Calculated properties

TaNb₅C₂N₄ [C2/m] by r²SCAN → cell volume per atom 10.9 Å³/atom
β-SnS [Cmcm], -1.2% uniaxial strain along [001] by rev-vdW-DF2 → cell volume per atom 24.0 Å³/atom [lab value: unstrained SnS (Pnma): volume = 24.31 Å³/atom (diffraction)]
YSc₃Al₂N₆ [Pmm2] by PET-MAD-S 1.6+D3(BJ) (machine-learned potential) → cell volume per atom 10.8 Å³/atom
Sr₃TiRuO₇ [I4mm] by PBE → cell volume per atom 13.3 Å³/atom
Sr2Pb2ZrSnTi2O12 [I4mm] by PBEsol → cell volume per atom 13.0 Å³/atom
zinc blende AlP, under an applied pressure of 1.5 GPa by RPBE+D3 → cell volume per atom 20.2 Å³/atom
cubic PtBi₂ by r²SCAN → cell volume per atom 25.8 Å³/atom [lab value: volume = 25.08 Å³/atom (diffraction)]
NbPCl [P6̄m2] by PBE+D3(BJ) → cell volume per atom 18.4 Å³/atom
hexagonal CdSe by SevenNet-0+D3(BJ) (machine-learned potential) → cell volume per atom 28.8 Å³/atom [lab value: volume = 28.05 Å³/atom (diffraction)]
ordered Hf₀.₅Zr₀.₅N [P3m1] by PBE → cell volume per atom 11.9 Å³/atom
TaWMo₂ [P2/m], under biaxial strain of +1% in the (001) plane by RPBE → cell volume per atom 16.9 Å³/atom
Sn₃ReS₄Se₄ [P3m1], under an applied pressure of 4 GPa by PBE+D3(BJ) → cell volume per atom 20.4 Å³/atom
MnPt₄ [I4/mmm] by PET-OMat-S (machine-learned potential) → cell volume per atom 15.2 Å³/atom
Ti [Fm-3m], +1.6% uniaxial strain along [110] by PBEsol → cell volume per atom 16.7 Å³/atom [lab value: unstrained Ti (P63/mmc): volume = 17.66 Å³/atom (diffraction)]
SnSi₅ [P3m1] by GFN1-xTB (tight binding) → cell volume per atom 23.4 Å³/atom
Mg3ZnO4 [Pm-3m], +1.2% uniaxial strain along [111] by RPBE → cell volume per atom 10.2 Å³/atom
Fe [I4/mmm] by PET-OMat-S (machine-learned potential) → cell volume per atom 11.3 Å³/atom [lab value: Fe (Im-3m): volume = 11.78 Å³/atom (diffraction)]
BaCaHf₂O₆ [Fm3̄m] by PET-OMat-S (machine-learned potential) → cell volume per atom 14.3 Å³/atom
Ga₅BAs₆ [P3m1], under biaxial strain of -3% in the (101̄0) plane by PBEsol → cell volume per atom 20.7 Å³/atom
tetragonal BaNi₂As₂, -2% [001] uniaxial strain by PBE → cell volume per atom 20.4 Å³/atom
Sr₂HfSi₂O₈ [P4bm] by SevenNet-l3i5 (machine-learned potential) → cell volume per atom 14.7 Å³/atom
LiZn₂O₃ [C2/c] by r²SCAN → cell volume per atom 9.1 Å³/atom
ordered W₀.₂₅Mo₀.₇₅S₂ [Pmm2] by PET-OMat-S+D3(BJ) (machine-learned potential) → cell volume per atom 17.5 Å³/atom
Ga₆AlAs₆Sb [Cm] by GFN1-xTB (tight binding) → cell volume per atom 24.3 Å³/atom
Sn₃Zn₃As₄ [P4̄2m], under an applied pressure of 2 GPa by PBE → cell volume per atom 25.5 Å³/atom
TaVO5 [P21/m], +2.4% biaxial strain in the (001) plane by PBE+D3(BJ) → cell volume per atom 12.5 Å³/atom [lab value: unstrained TaVO5 (Pnma): volume = 16.19 Å³/atom (diffraction)]
SrHfNi₂Sb₂ [R3m] by MACE-MPA-0 (machine-learned potential) → cell volume per atom 22.6 Å³/atom
Zr5CN4 [R-3m], +1.6% biaxial strain in the (10-10) plane by PBEsol → cell volume per atom 12.2 Å³/atom
InFe₃O₆ [R3], under biaxial strain of +3% in the (0001) plane by PBEsol → cell volume per atom 10.8 Å³/atom
ordered Ni₂Ge₀.₅Si₀.₅ [Pmn2₁], -1% [010] uniaxial strain by PBEsol → cell volume per atom 11.0 Å³/atom
HfSiO₄ [Cmmm], under an applied pressure of 4.5 GPa by MACE-MPA-0 (machine-learned potential) → cell volume per atom 10.0 Å³/atom [lab value: HfSiO4 (I41/amd) at ambient pressure: volume = 10.73 Å³/atom (diffraction)]
Ta₅W₂C₇ [R3̄m], under an applied pressure of 5 GPa by r²SCAN → cell volume per atom 10.7 Å³/atom